BiMnAlO5 [Pbam, orthorhombic] was studied in r²SCAN+U, where its modulus of rigidity equals 92 GPa and its Young's modulus E equals 237 GPa.
hexagonal Ni3Sn was studied in OFR2, where its net magnetization equals 0.00 Bohr magnetons per atom.
Experiment gives TeO2 (P41212) a highest zone-centre phonon of 786 cm⁻¹ (at 85 K, by Raman scattering, on a single crystal). Within HSE, tellurium(IV) oxide (TeO2) [Fdd2, orthorhombic] (remark: without LO-TO splitting) is found to have a highest optical phonon frequency at Γ of 803 cm⁻¹.
Within HSE, HgGa2SiP4 [I-4, tetragonal] is found to have a theoretical minimum direct band gap of 1.75 eV, a theoretical band gap including spin-orbit coupling of 1.71 eV, a crystallographic density Dx of 4.92 g/cm3 and a decomposition energy (negative if stable) of 32 meV/atom.
TmSb [Fm-3m] was studied in r²SCAN+rVV10 (remark: 4f moments left out), where its net magnetization equals 0.00 Bohr magnetons per atom.
Within HSE06+D3, thionyl difluoride (SOF2) [Pmn2_1, orthorhombic] is found to have a net magnetization of 0.00 Bohr magnetons per atom.
Within r²SCAN+rVV10, LiBiSiS4 (100) [P4/nbm, tetragonal] is found to have an E_surf of 0.21 J/m².
LiAsSe2 [R-3m, rhombohedral] was studied in r²SCAN+rVV10, where its crystallographic density Dx equals 4.92 g/cm3, its decomposition energy (negative if stable) equals 56 meV/atom and its cohesive energy per atom equals 3.11 eV/atom.
TiNbC2 [R-3m, rhombohedral] was studied in r²SCAN, from the Fermi surface, where its directionally averaged Drude plasma energy equals 5.88 eV.
Within r²SCAN, La2(SO4)(SeO3)2 [C2/c, monoclinic] is found to have an E_f of -2.16 eV/atom.
As measured, the (10-10) surface of ZnO (P63mc) has an ionisation energy of 7.82 eV ((10-10) face). Within r²SCAN, a (10-10)-oriented surface of zinc(II) oxide (ZnO) is found to have an IP of 5.87 eV.
Within r²SCAN+rVV10, Li2GeSe3 [Amm2, orthorhombic] is found to have an E_f of -0.90 eV/atom.